K5AuP2 (P63/mmc), Rb substituting for K (next to 7 K and 4 P), 1 in 30
functional: B3LYP
calculated largest eigenvalue gap in the neighborhood of the Fermi level: 1.558 eV
calculated energy gap between occupied and unoccupied states: 1.558 eV

Au4Hf2ZrSn4 (Fmm2), Bi substituting for Sn (site 1 of 2), 1 in 12
functional: HSE06
calculated largest eigenvalue gap in the neighborhood of the Fermi level: 0.590 eV
calculated energy gap between occupied and unoccupied states: 0.000 eV

Sb2AsS2 (C2/m), point defect Ga_As, 25% Ga
functional: r2SCAN+rVV10
calculated largest eigenvalue gap in the neighborhood of the Fermi level: 0.615 eV
calculated energy gap between occupied and unoccupied states: 0.615 eV

MgHg2Te3 (Cc), Sb substituting for Te (site 1 of 3), 1 in 18
functional: PBEsol
calculated largest eigenvalue gap in the neighborhood of the Fermi level: 0.219 eV
calculated energy gap between occupied and unoccupied states: 0.000 eV

FrLiPo (P4/nmm)
functional: RS-DDH
calculated largest eigenvalue gap in the neighborhood of the Fermi level: 2.170 eV
calculated energy gap between occupied and unoccupied states: 2.170 eV

ordered AgCl0.5Br0.5 (I-42d), point defect I_Cl, 1 in 8
functional: LDA
calculated largest eigenvalue gap in the neighborhood of the Fermi level: 0.847 eV
calculated energy gap between occupied and unoccupied states: 0.847 eV

Sr5Ca3Si4 (Pm)
functional: ωB97X
calculated largest eigenvalue gap in the neighborhood of the Fermi level: 4.507 eV
calculated energy gap between occupied and unoccupied states: 4.507 eV

gamma-gallium(II) selenide (R3m), point defect Pb_Ga (site 2 of 2), 1 in 14
functional: HSE06+D3(BJ)
calculated largest eigenvalue gap in the neighborhood of the Fermi level: 0.823 eV
calculated energy gap between occupied and unoccupied states: 0.000 eV
lab value: undoped GaSe (R3m): band gap 2.0 eV